When chalcopyrite GaAgSe₂ (I-42d) is calculated with LDA (remark: without LO-TO splitting), the ω_max(Γ) is 244 cm^-1. Experimentally, it has a highest zone-centre phonon of 252 cm⁻¹ (by infrared spectroscopy). We ran r²SCAN on PbLi₂GeTe₄ (I-42m) (remark: without LO-TO splitting) and found that its ω_max(Γ) is 335 cm^-1. We ran PBEsol on Ba4Zn3HgAs4 (P1) (on the lattice of Ca4Zn3HgAs4) (remark: without LO-TO splitting) and found that its ω_max(Γ) is 250 cm^-1. We ran r²SCAN on GaMnF₆ (R-3) (remark: without LO-TO splitting) and found that its ω_max(Γ) is 633 cm^-1. When Al₃ZnSc₃Si₂ (P-62m) is calculated with PET-OMat-S (machine-learned potential) (remark: without LO-TO splitting), the ω_max(Γ) is 338 cm^-1. When Cu3Au-type Pt₃Mn (+2% biaxial strain in (111), no Poisson relaxation) is calculated with MACE-MPA-0 (machine-learned potential) (remark: without LO-TO splitting), the ω_max(Γ) is 173 cm^-1. When Ir (R-3m) is calculated with GFN1-xTB (tight binding) (remark: without LO-TO splitting), the ω_max(Γ) is 124 cm^-1. When ScTiMn4 (F-43m) (-3% biaxial strain in the (111) plane) is calculated with PBEsol (remark: without LO-TO splitting), the ω_max(Γ) is 396 cm^-1. We ran CHGNet 0.3.0 (machine-learned potential) on Pt₅W (P-62m) (external pressure of 1.5 GPa) (remark: without LO-TO splitting) and found that its ω_max(Γ) is 141 cm^-1. We ran PET-MAD-S 1.6 (machine-learned potential) on IrCu8 (I4/mmm) (+1.5% uniaxial strain along [110]) (remark: without LO-TO splitting) and found that its ω_max(Γ) is 229 cm^-1. We ran r²SCAN on GaAu₂Y₃ (P4/mmm) (ε_[100] = -0.75%, uniaxial) (remark: without LO-TO splitting) and found that its ω_max(Γ) is 170 cm^-1. We ran r²SCAN on AgScSSe (Cm) (-3% (010) biaxial strain) (remark: without LO-TO splitting) and found that its ω_max(Γ) is 317 cm^-1. We ran PBEsol on SnGe₅S₂Te₄ (Cm) (ε_[100] = +2%, uniaxial) (remark: without LO-TO splitting) and found that its ω_max(Γ) is 206 cm^-1. We ran r²SCAN on Pt₂Mo₂Ti₃Hf (I4mm) (+2.4% (110) biaxial strain) (remark: without LO-TO splitting) and found that its ω_max(Γ) is 279 cm^-1. When BaMn2Sb2 (I4/mmm) is calculated with PBEsol (remark: not the ground state; without LO-TO splitting), the ω_max(Γ) is 212 cm^-1. When GaAl2As2Bi (I-4m2) is calculated with PBEsol (remark: without LO-TO splitting), the ω_max(Γ) is 353 cm^-1. When GaIn₂N₃ (P-3m1) (ε_[0001] = -0.75%, uniaxial) is calculated with PBEsol (remark: without LO-TO splitting), the ω_max(Γ) is 561 cm^-1. We ran PBE0 on IrNaTe₂ (P6₃/mmc) (+0.75% (0001) biaxial strain) (remark: without LO-TO splitting) and found that its ω_max(Γ) is 188 cm^-1. We ran PET-OMat-S (machine-learned potential) on Al₂InB₂As₅ (R3m) (strained +2.25% in shear between [11-20] and [0001]) (remark: without LO-TO splitting) and found that its ω_max(Γ) is 613 cm^-1. When MoPt (Pmma) is calculated with MEAM (force field) (remark: without LO-TO splitting), the ω_max(Γ) is 338 cm^-1. When In3AlSbPAs2 (Cm) is calculated with r²SCAN (remark: without LO-TO splitting), the ω_max(Γ) is 362 cm^-1. We ran r²SCAN on MgRb₂CsBr₅ (Immm) (-0.75% (100) biaxial strain) (remark: without LO-TO splitting) and found that its ω_max(Γ) is 219 cm^-1. We ran PET-OMAD-S (machine-learned potential) on AlGa₂Zr₆ (P-62m) (remark: without LO-TO splitting) and found that its ω_max(Γ) is 368 cm^-1. When Ag2HgGeSe2Te2 (Fmm2) (+3% uniaxial strain along [100]) is calculated with SG4 (remark: without LO-TO splitting), the ω_max(Γ) is 235 cm^-1. We ran PBEsol on Sc₂O₂Te (P-3m1) (remark: without LO-TO splitting) and found that its ω_max(Γ) is 469 cm^-1. We ran HISS+SOC on Sr₂NH (P-3m1) (remark: without LO-TO splitting) and found that its ω_max(Γ) is 752 cm^-1. When ThLi₂Rb₂O₄ (C2/m) (+2.25% biaxial strain in (010), no Poisson relaxation) is calculated with r²SCAN (remark: without LO-TO splitting), the ω_max(Γ) is 555 cm^-1. We ran PBEsol on MoTaC2 (P63/mmc) (remark: without LO-TO splitting) and found that its ω_max(Γ) is 698 cm^-1. We ran r²SCAN on In₂CF₂ (P-3m1) (remark: without LO-TO splitting) and found that its ω_max(Γ) is 472 cm^-1. When HfCs₂Br₅I (I4mm) (ε_[110] = -1%, uniaxial) is calculated with PBEsol (remark: without LO-TO splitting), the ω_max(Γ) is 195 cm^-1. When 3R-MoS₂ (ε_[11-20] = +3%, uniaxial) is calculated with BEEF-vdW (remark: without LO-TO splitting), the ω_max(Γ) is 447 cm^-1. In experiments on unstrained MoS2 (P63/mmc), the highest zone-centre phonon is 470 cm⁻¹ (300 K, infrared reflectivity). We ran HSEsol+SOC on Al₂PtMo (P4/mmm) (-3% (001) biaxial strain) (remark: without LO-TO splitting) and found that its ω_max(Γ) is 378 cm^-1.